K<sub>2</sub>PdF<sub>6</sub> [Fm-3m] / PBEsol / atomic volume: 16 Å3/atom; vs experimental value: K2PdF6 (P-3m1): volume 14.68 Å³/atom (diffraction)
Zr<sub>2</sub>Al [I4/mcm] / PBEsol / atomic volume: 20 Å3/atom